Simulation summary

DFT-PBEsol gives CuAsSe₄ (space group C2/m) ([100]–[010] shear strain: +1.8%) a theoretical energy band gap of 0.00 eV.
DFT (LDA) predicts that Ag8In2Sb (space group C2/m) has a theoretical energy band gap of 0.00 eV.
GAM predicts that Ni7Pt2 (space group P-31m) has a theoretical energy band gap of 0.00 eV.
PBEsol+DMFT predicts that NbTiPt6 (space group P4/mmm) has a theoretical energy band gap of 0.00 eV.
TPSS gives Mg₆Si₂NF (space group Fm3̄m) (+1.6% (111) biaxial strain) a theoretical energy band gap of 0.00 eV.
B3LYP gives C₆H₄BrNO (space group P2₁) (under an applied pressure of 8 GPa) a theoretical energy band gap of 2.63 eV.
r2SCAN+rVV10 gives ZrNbSe4 (space group P2/m) (-3% uniaxial strain along [001]) a theoretical energy band gap of 0.00 eV.
rev-vdW-DF2 gives InAlS₂Se (space group Cmc2₁) (+3% (010) biaxial strain) a theoretical energy band gap of 1.02 eV.
PBEsol+DMFT predicts that TiMnSe₄ (space group C2/m) has a theoretical energy band gap of 0.00 eV.
hybrid DFT (HSE06) predicts that Ca₂BiPO₆ (space group Cmc2₁) has a theoretical energy band gap of 4.75 eV.
HISS predicts that Pt₄Rh₂NiAl₇ (space group C2/m) has a theoretical energy band gap of 0.00 eV.
vdW-DF-C09 predicts that AgTeS₂ (space group Pmn2₁) (under an applied pressure of 1 GPa) has a theoretical energy band gap of 0.00 eV.
mBJ predicts that perovskite CdTiO₃ (space group Pnma) has a theoretical energy band gap of 3.11 eV. Experiment gives it a band gap of 2.8 eV (powder, diffuse reflectance).
DFT-PBEsol gives KCd₂Hg₂Sb₃ (space group R3̄m) (at the lattice parameters of KCd₂Hg₂As₃) a theoretical energy band gap of 0.00 eV.
DFT (r2SCAN) gives Sn₆Ge₅Si (space group P3m1) (-0.8% (0001) biaxial strain) a theoretical energy band gap of 0.00 eV.
DFT (r2SCAN) predicts that WIrNi4 (space group F-43m) (-1.5% biaxial strain in the (001) plane) has a theoretical energy band gap of 0.00 eV.
r2SCAN+rVV10 predicts that W₄Cr₉ (space group R3̄m) (-1.6% (0001) biaxial strain) has a theoretical energy band gap of 0.00 eV.
DFT (LDA) gives RuFeCoGa (space group F4̄3m) a theoretical energy band gap of 0.00 eV.
hybrid DFT (HSE06) predicts that Tl2SnBr6 (space group Fm-3m) (on the lattice of Tl2SnCl6) has a theoretical energy band gap of 1.82 eV.
optPBE-vdW gives C2H6Cd (space group P21/c) (at 4 GPa) a theoretical energy band gap of 3.78 eV.
PBEsol+D3(BJ) gives CO₂ phase III (under an applied pressure of 2 GPa) a theoretical energy band gap of 6.65 eV.
PBEsol0 predicts that AuAgCl6 (space group P312) (+2.25% biaxial strain in the (0001) plane) (remark: doubtful) has a theoretical energy band gap of 1.79 eV.
DFT (r2SCAN) predicts that KScSiSe₂S₂ (space group P2₁) (at the lattice parameters of KYSiSe₂S₂) has a theoretical energy band gap of 2.20 eV.
DFT (LDA) gives MgCd2HgS4 (space group I-42m) (+0.8% uniaxial strain along [100]) a theoretical energy band gap of 0.96 eV.